Q: What does HSE06 hybrid DFT give for SrLiTeF (P4/nmm)?
A: The cell volume per atom is 22.1 A^3/atom.

Task: estimate the EAM (force field) result for hexagonal FeCoPt (P-6m2).
Answer: cell volume per atom 11.8 A^3/atom

Q: What does PET-OMAD-S+D3(BJ) (machine-learned potential) give for tetragonal Be4CdTe5 (I-4m2)?
A: The cell volume per atom is 23.3 A^3/atom.

Q: What does DFT (PBEsol) give for tetragonal Pt2PdCu3 (P4/mmm)?
A: The cell volume per atom is 13.2 A^3/atom.

Q: What does EAM (force field) give for orthorhombic Pd3Cu3Au2 (Cmmm)?
A: The cell volume per atom is 14.3 A^3/atom.

Task: estimate the PET-OMAD-S (machine-learned potential) result for orthorhombic Ba2GaSe (Cmcm).
Answer: cell volume per atom 35.6 A^3/atom

Task: estimate the MACE-MPA-0 (machine-learned potential) result for Ru2TaVO8 (Imm2).
Answer: cell volume per atom 11.1 A^3/atom

Task: estimate the MS0 result for monoclinic ordered CsRbTe0.5S0.5Se2 (Cm).
Answer: cell volume per atom 38.6 A^3/atom

Measurements on TlCl (Pm-3m) find a volume of 29.68 Å³/atom (diffraction).
Task: estimate the r2SCAN meta-GGA result for TlCl (Fm-3m).
Answer: cell volume per atom 33.2 A^3/atom

Q: What does HSE06 hybrid DFT give for rhombohedral SnHgS2 (R-3m)?
A: The cell volume per atom is 28.3 A^3/atom.

Task: estimate the DFT (PBEsol) result for Ti5CrRh4 (P4/mmm).
Answer: cell volume per atom 14.2 A^3/atom

Task: estimate the rev-vdW-DF2 result for orthorhombic Ga2Te5 (Cmc21).
Answer: cell volume per atom 32.1 A^3/atom

Q: What does MACE-MPA-0 (machine-learned potential) give for MnRu3In4Sn4 (P4)?
A: The cell volume per atom is 20.6 A^3/atom.

Task: estimate the PET-OMat-S (machine-learned potential) result for monoclinic Sr6IrRhC6P4N2 (Pm).
Answer: cell volume per atom 21.9 A^3/atom

Task: estimate the r2SCAN+rVV10 result for orthorhombic V6CrMo4In (Imm2).
Answer: cell volume per atom 14.3 A^3/atom

Task: estimate the DFT (PBEsol) result for monoclinic Ni4Co2AuIn3 (Pm).
Answer: cell volume per atom 15.1 A^3/atom

Q: What does HSE12s+SOC give for Ta5Ti3Si8 (Cm)?
A: The cell volume per atom is 14.8 A^3/atom.

Q: What does SevenNet-0 (machine-learned potential) give for trigonal AgAuPdSn (P3m1)?
A: The cell volume per atom is 19.1 A^3/atom.

Task: estimate the DFT (PBEsol) result for orthorhombic SrHfO3 (Cmcm) (remark: doubtful: two programs disagree under PBEsol).
Answer: cell volume per atom 20.7 A^3/atom

Q: What does r2SCAN meta-GGA give for tetragonal TaNi2AlGe2 (I4mm)?
A: The cell volume per atom is 13.5 A^3/atom.

Experimentally, Zn3P2O8 (C2/c) has a volume of 12.80 Å³/atom (diffraction).
Q: What does r2SCAN+D3(BJ) give for triclinic Zn3P2O8 (P-1)?
A: The cell volume per atom is 11.0 A^3/atom.

Task: estimate the MACE-MPA-0 (machine-learned potential) result for hexagonal Sc2MnNi3 (P63/mmc).
Answer: cell volume per atom 14.2 A^3/atom

Task: estimate the PET-MAD-S 1.6 (machine-learned potential) result for orthorhombic HfZr2Pt3Al3 (Amm2) (remark: doubtful: it relaxed to a cell whose proportions differ from the given one's by over 8%).
Answer: cell volume per atom 17.7 A^3/atom

Q: What does Stillinger-Weber (force field) give for Cd2Zn3HgS5Te (P1)?
A: The cell volume per atom is 23.6 A^3/atom.

Task: estimate the MACE-MPA-0 (machine-learned potential) result for tetragonal Mg2TaPt3 (P4/mmm).
Answer: cell volume per atom 16.0 A^3/atom

Task: estimate the SCAN result for orthorhombic Li4TeSeO8 (P2221).
Answer: cell volume per atom 10.2 A^3/atom

Q: What does PET-OMAD-S (machine-learned potential) give for cubic CaLaZnIn (F-43m)?
A: The cell volume per atom is 26.6 A^3/atom.

Task: estimate the SevenNet-l3i5 (machine-learned potential) result for monoclinic NbWMo2C2 (P21).
Answer: cell volume per atom 13.0 A^3/atom

Q: What does SevenNet-l3i5 (machine-learned potential) give for rhombohedral YTi2Ni9 (R-3m)?
A: The cell volume per atom is 12.9 A^3/atom.

Q: What does DFT-LDA give for tetragonal BaSrMgS2I2 (I4mm)?
A: The cell volume per atom is 28.6 A^3/atom.

Task: estimate the HSE03+SOC result for YBi3O4Se2 (Amm2).
Answer: cell volume per atom 18.3 A^3/atom

Task: estimate the TPSS result for trigonal CsKSnF6 (P3m1).
Answer: cell volume per atom 19.2 A^3/atom